| Crystal | Symmetry | Case | Theory | Result | observed |
|---|---|---|---|---|---|
| ordered Si0.5Ge0.5 | P-3m1, #164 | -4.5% uniaxial strain along [0001] | r2SCAN meta-GGA | lowest optical phonon at the zone centre (negative if imaginary) 58.88 cm⁻¹ | - |
| SnSiO4 | F-43m | - | LAK | lowest optical phonon at the zone centre (negative if imaginary) -109.6 cm⁻¹ | - |
| LiCdAuSn | F-43m, #216 | - | PET-OMat-S (machine-learned potential) | lowest optical phonon at the zone centre (negative if imaginary) 73.83 cm⁻¹ | - |
| ordered Ga0.5Al0.5N | P4/mmm, #123 | -2% uniaxial strain along [001] | DFT (PBE) | lowest optical phonon at the zone centre (negative if imaginary) 209.9 cm⁻¹; mean electronic relative permittivity 6.591 | Ga0.5Al0.5N (alloy, P63mc): electronic permittivity 4.4 (film, in the basal plane, infrared ellipsometry) |
| MgCdGa4O8 | F-43m | -2% biaxial strain in the (001) plane | DFT (PBE) | lowest optical phonon at the zone centre (negative if imaginary) 120.0 cm⁻¹; mean electronic relative permittivity 4.097; long-wavelength refractive index (mean over directions) 2.024; birefringence (extraordinary less ordinary index) 0.013 | - |
| WZ AlAs | - | +3% biaxial strain in the (0001) plane, other dimensions held | DFT-LDA | lowest optical phonon at the zone centre (negative if imaginary) 71.68 cm⁻¹ | - |
| ordered In0.5Sc0.5N | R3m, #160 | - | r2SCAN meta-GGA | lowest optical phonon at the zone centre (negative if imaginary) 110.2 cm⁻¹ | - |
| Ga5Al2N7 | R-3m | - | PET-MAD-S 1.6 (machine-learned potential) | lowest optical phonon at the zone centre (negative if imaginary) 79.92 cm⁻¹ | - |
| NiAg2 | Immm, #71 | - | MACE-MPA-0 (machine-learned potential) | lowest optical phonon at the zone centre (negative if imaginary) 100.9 cm⁻¹ | - |
| LiInO2 | P4/mmm, #123 | at 20 GPa | rev-vdW-DF2 | lowest optical phonon at the zone centre (negative if imaginary) -388.5 cm⁻¹ | - |
| TaW2 | Fmmm, #69 | +2.4% biaxial strain in the (001) plane | MACE-MPA-0 (machine-learned potential) | lowest optical phonon at the zone centre (negative if imaginary) 112.8 cm⁻¹ | - |
| CaCdF4 | P4/mmm, #123 | +1.6% biaxial strain in the (100) plane, other dimensions held | DFT (PBE) | lowest optical phonon at the zone centre (negative if imaginary) 72.52 cm⁻¹ | - |
| cubic ZrO2 | Fm-3m, #225 | - | DFT-LDA | lowest optical phonon at the zone centre (negative if imaginary) 268.4 cm⁻¹ | - |
| ordered Mg0.5Zn0.5O | P3m1, #156 | -1.5% uniaxial strain along [1-100] | DFT (PBE) | lowest optical phonon at the zone centre (negative if imaginary) 127.3 cm⁻¹; mean electronic relative permittivity 3.761 | - |
| Cd3SSeTe | Cm | - | Stillinger-Weber (force field) | lowest optical phonon at the zone centre (negative if imaginary) 54.41 cm⁻¹ | - |
| ordered Ta0.5Nb1.5CN | I4/mmm, #139 | -1.5% biaxial strain in the (001) plane | DFT (PBEsol) | lowest optical phonon at the zone centre (negative if imaginary) 87.23 cm⁻¹ | - |